First-principles data

Compound & Space group & System & Functional & Remark & Result & measured \\
\hline
Ho$_{2}$Mg & Cmcm, orthorhombic & - & r²SCAN & - & mean screening shift of Mg 2p3/2 0.03 eV & - \\
Na$_{2}$GeS$_{3}$ & Pnma, orthorhombic & gap: HSE06, wavelength: 589, thickness: 500 & r2SCAN with independent particles and HSE06's gap, where absorption reaches 1 per μm & 0.43 eV above the gap & photon energy at which absorption reaches 1 per μm 2.25 eV & - \\
BaSrCa2Te4 & P63/mmc & - & HSE06 & - & calculated band gap 2.16 eV & - \\
LuInSn$_{2}$ & P4/mmm, tetragonal & - & r2SCAN+rVV10, for the best-conducting or the mean polarisation & - & energy of the lowest plasmon for the best-conducting or the mean polarisation 13.80 eV & - \\
KSb$_{2}$ & C2/m, monoclinic & - & r2SCAN+rVV10 & - & calculated band gap 0.47 eV & - \\
AgAsS$_{2}$ & Cmc2$_{1}$, orthorhombic & - & r2SCAN+rVV10 & - & formation energy -0.10 eV/atom & - \\
Mg$_{2}$HfAl$_{5}$B$_{4}$ & P$\bar{6}$m2, hexagonal & - & r²SCAN & - & net magnetic moment 0.00 μB/atom & - \\
MgMo$_{3}$SeS$_{3}$ & P$\bar{1}$, triclinic & - & HSE06 & - & calculated band gap 2.06 eV & - \\
InTaS$_{2}$ & P6$_{3}$/mmc, hexagonal & - & r²SCAN & - & net magnetic moment 0.00 μB/atom & - \\
CaZn$_{2}$P$_{2}$ & P$\bar{3}$m1, trigonal & - & HSE06+D3 & - & volume 18.3 Å³/atom & volume 19.31 Å³/atom (diffraction) \\
LaPt & Cmcm, orthorhombic & - & GGA-PBEsol & - & phonon-limited resistivity at 300 K along the best direction 11.79 μΩ cm; ratio of the highest to the lowest resistivity by direction 1.86; phonon-limited resistivity at 77 K by Ziman's formula 3.40 μΩ cm; rise of the phonon-limited resistivity with temperature at 300 K 0.34 % per K; Drude lifetime of the electrons at 300 K 10.8 fs; plasma energy in PBEsol 5.36 eV & - \\
RbMnTe$_{2}$ & I$\bar{4}$m2, tetragonal & - & r²SCAN & - & calculated band gap 0.00 eV & - \\
Th$_{2}$Pb & I4/mcm, tetragonal & wavelength: 633, thickness: 10 & r²SCAN & - & yellowness b* 2; chroma C* 3; share of sunlight that a flat surface absorbs 39 %; transmittance of daylight through a film 10 nm thick 19 %; width of the hyperbolic range of photon energy 0.00 eV; contrast of the reflectance between polarisations at 633 nm 11 points & - \\
ordered In$_{0.5}$Ga$_{0.5}$Te & I4/mcm, tetragonal & - & HSE06+D3 & - & net magnetic moment 0.00 μB/atom & - \\
Ge2SbP3 & Pnma & - & r²SCAN & - & volume 24.6 Å³/atom & - \\
PdSi$_{3}$P$_{4}$ & P$\bar{4}$3m, cubic & - & r2SCAN+rVV10 & - & formation energy -0.20 eV/atom & - \\
theta-CuAl2 & I4/mcm & - & phonons alone in r2SCAN, at 300 K & - & mean free path of electrons at 300 K in r2SCAN 15.6 nm & - \\
Li$_{5}$Lu$_{3}$Pd$_{8}$ & Pm$\bar{3}$m, cubic & - & a learned potential, at 300 K with vibrations, on a structure that the potential relaxed and DFT didn't & - & volume at 300 K with vibrations by a learned potential 16.00 Å³ per atom & - \\
MgIr$_{2}$Al & P4/mmm, tetragonal & - & r²SCAN & - & volume 14.0 Å³/atom & - \\
InAlTeO$_{6}$ & P312, trigonal & - & r²SCAN & - & mean electron effective mass 0.30 m_e & - \\
AcPtSi$_{3}$ & I4mm, tetragonal & - & r²SCAN & - & resistivity at 300 K of a square wire 8 nm wide in r2SCAN 26.2 μΩ cm & - \\
Th$_{2}$NbN$_{3}$ & Immm, orthorhombic & - & r2SCAN+rVV10, for the best-conducting or the mean polarisation & - & energy of the lowest plasmon for the best-conducting or the mean polarisation 14.92 eV & - \\
ScNiP & F$\bar{4}$3m, cubic & - & HSE06 & - & calculated least direct gap 1.70 eV & - \\
Ta$_{6}$Sn$_{2}$B & P$\bar{6}$2m, hexagonal & - & r²SCAN & - & density 14.03 g/cm³; cohesive energy 6.86 eV/atom; states at Fermi level 0.44 per eV per atom & - \\